Computed values

* monoclinic Ba₅Bi₂O₂ (C2/m, #12): DFT-HSE06 calculated smallest direct band-gap energy E_g,dir 1.51 eV, calculated band gap with SOC 1.11 eV
* orthorhombic ScIn₂ (Cmmm, #65), (131) surface plane: DFT-r2SCAN NH₃ adsorption energy ΔE_ads in the molecular state from r2SCAN -1.05 eV
* orthorhombic BaPb₃Te₄ (Cmmm, #65): r2SCAN+rVV10 magnetic moment 0.0 Bohr magnetons per atom
* orthorhombic ZnMnO(AsO₄) (Pnma, #62): r2SCAN+U bulk elastic modulus 68 GPa
* rhombohedral Ti₅Sn₂N₃ (R-3m, #166): r2SCAN+rVV10 enthalpy of formation -1.4 eV/atom
* orthorhombic Mn₅Ga₃ (Cmmm, #65), (001) surface plane: DFT-r2SCAN E_surf 1.4 J/m²
* Fe4Pt (I4/m), (100) surface: DFT-r2SCAN (remark: on (100), next to Fe and Pt) final-state energy for N₂ dissociation onto adjacent sites (r2SCAN) -0.34 eV
* orthorhombic Ba₂ZnS₃ (Pnma, #62): DFT-HSE06 mean atomic volume 27 Å³ per atom [measured: volume = 26.74 Å³/atom (diffraction)]